Calculated properties

Task: estimate the DFT (r2SCAN) result for Ga4Ni4Ru3FeMn4 (space group P-43m, cubic).
Answer: lattice parameter along the a axis 5.846 Å, density 9.078 g/cm³, mean nearest-neighbor separation 2.506 Å, minimum distance from Ni to its nearest neighbors 2.514 Å and longest Ni–neighbour distance in the first coordination sphere 2.923 Å

Q: What does r²SCAN+D3(BJ) give for C11H7AuIN (space group P-1) (at 8 GPa)?
A: The lattice parameter along the a axis is 4.112 Å, the unit-cell edge length b is 9.044 Å, the c-axis lattice parameter is 11.41 Å, the density is 3.913 g/cm³, the mean nearest-neighbor separation is 1.239 Å and the minimum distance from H to its nearest neighbors is 1.072 Å.
Measurements on C11H7AuIN (P-1) find a = 4.74, b = 9.804, c = 12.383 Å (single crystal, 296 K, single-crystal X-ray diffraction, on the paper's own axes).

Q: What does DFT (r2SCAN) give for CaIrInSn (space group Cmc21) (at 2 GPa)?
A: The lattice parameter along the a axis is 4.326 Å, the unit-cell edge length b is 10.57 Å, the c-axis lattice parameter is 7.627 Å, the density is 8.874 g/cm³ and the mean nearest-neighbor separation is 2.786 Å.

Task: estimate the DFT (r2SCAN) result for AlHfGe (space group Cmcm, orthorhombic) (-0.75% biaxial strain in the (001) plane).
Answer: lattice parameter along the a axis 3.813 Å, unit-cell edge length b 14.34 Å, c-axis lattice parameter 3.848 Å, density 8.781 g/cm³, mean nearest-neighbor separation 2.718 Å and minimum distance from Hf to its nearest neighbors 2.723 Å

Task: estimate the DFT (r2SCAN) result for WGeO4 (space group P4/mmm, tetragonal).
Answer: lattice parameter along the a axis 3.429 Å, c-axis lattice parameter 4.913 Å, density 9.212 g/cm³, mean nearest-neighbor separation 2.100 Å, minimum distance from W to its nearest neighbors 2.095 Å and longest W–neighbour distance in the first coordination sphere 2.095 Å

Task: estimate the DFT (r2SCAN) result for CdCu2GeSe3Te (space group Cm, monoclinic).
Answer: lattice parameter along the a axis 8.334 Å, unit-cell edge length b 8.303 Å, c-axis lattice parameter 6.980 Å, density 5.742 g/cm³, mean nearest-neighbor separation 2.465 Å and β angle of the conventional unit cell 125.9 °

Task: estimate the DFT-PBEsol result for Be2Cd3Se4Te (space group R3m, rhombohedral).
Answer: lattice parameter along the a axis 4.061 Å, c-axis lattice parameter 51.56 Å, density 5.404 g/cm³ and mean nearest-neighbor separation 2.455 Å

Task: estimate the DFT-PBEsol result for AlFe3Ge2 (space group P6/mmm, hexagonal) (spins alternating (0001) planes).
Answer: lattice parameter along the a axis 4.955 Å, c-axis lattice parameter 3.928 Å, density 6.755 g/cm³ and mean nearest-neighbor separation 2.438 Å

Q: What does DFT (r2SCAN) give for RuZrSi (space group Pnma, orthorhombic)?
A: The lattice parameter along the a axis is 6.508 Å, the unit-cell edge length b is 4.095 Å, the c-axis lattice parameter is 7.266 Å, the density is 7.561 g/cm³, the mean nearest-neighbor separation is 2.569 Å and the minimum nearest-neighbour distance for Ru is 2.436 Å.

Task: estimate the hybrid DFT (HSE06) result for AgScCs2F6 (space group Fm-3m, cubic).
Answer: lattice parameter along the a axis 9.071 Å, density 4.740 g/cm³ and mean nearest-neighbor separation 2.315 Å

Q: What does DFT-PBEsol give for Cu5FeV2 (space group P-4m2, tetragonal)?
A: The lattice parameter along the a axis is 3.991 Å, the c-axis lattice parameter is 5.867 Å, the density is 8.447 g/cm³ and the mean nearest-neighbor separation is 2.453 Å.

Task: estimate the DFT-PBEsol result for MgHgCdTe3 (space group I4mm, tetragonal) (at 1 GPa).
Answer: lattice parameter along the a axis 4.171 Å, c-axis lattice parameter 18.09 Å, density 7.598 g/cm³, mean nearest-neighbor separation 2.942 Å and mean distance between the magnesium site and the 6 closest atoms 2.952 Å

Q: What does DFT-PBEsol give for In3AsSb2 (space group Cm) (+0.8% uniaxial strain along [010])?
A: The lattice parameter along the a axis is 6.506 Å, the unit-cell edge length b is 5.746 Å, the c-axis lattice parameter is 8.383 Å, the density is 7.248 g/cm³, the mean nearest-neighbor separation is 2.890 Å and the minimum distance from In to its nearest neighbors is 2.813 Å.

Q: What does r²SCAN+rVV10 give for MoOBr2 (molybdenum oxide dibromide) (space group C2/m, monoclinic)?
A: The lattice parameter along the a axis is 13.85 Å, the unit-cell edge length b is 3.766 Å, the c-axis lattice parameter is 6.821 Å, the density is 5.263 g/cm³, the mean nearest-neighbor separation is 2.234 Å and the β angle of the conventional unit cell is 105.4 °.

Q: What does DFT-PBEsol give for FeW2B2 (space group P4/mbm, tetragonal)?
A: The lattice parameter along the a axis is 5.710 Å, the c-axis lattice parameter is 3.157 Å, the density is 14.36 g/cm³ and the mean nearest-neighbor separation is 2.118 Å.
As measured, it has a = 5.69, c = 3.162 Å (ordered U3Si2 type, high-temperature form, X-ray powder diffraction).

Q: What does DFT-PBEsol give for Ru6CoNi3 (space group P4mm) (-1.2% biaxial strain in the (001) plane)?
A: The lattice parameter along the a axis is 2.567 Å, the c-axis lattice parameter is 18.33 Å, the density is 11.57 g/cm³, the mean nearest-neighbor separation is 2.555 Å, the minimum distance from Ni to its nearest neighbors is 2.559 Å and the longest Ni–neighbour distance in the first coordination sphere is 2.581 Å.